Simulation summary

hexagonal Gd2O3(0001) slab, slab thickness = 11.9 Å; DFT (PBE); surface energy 0.71 J/m²
V2Cd2O7 (C2/m); PET-MAD-S 1.6 (machine-learned potential); volume 14.0 Å³ per atom [measured: V2Cd2O7 (P-1): volume 12.79 Å³/atom (296 K, diffraction)]
Zn3Cd2MgO6 (P3m1); DFT (PBE); lattice constant a 3.384 Å; lattice constant c 16.72 Å
AlMoB MAB phase, V_Al⁰, supercell size: 30 atoms; DFT (PBEsol); density of states within about 0.4 eV of the Fermi level 0.249 states/eV per atom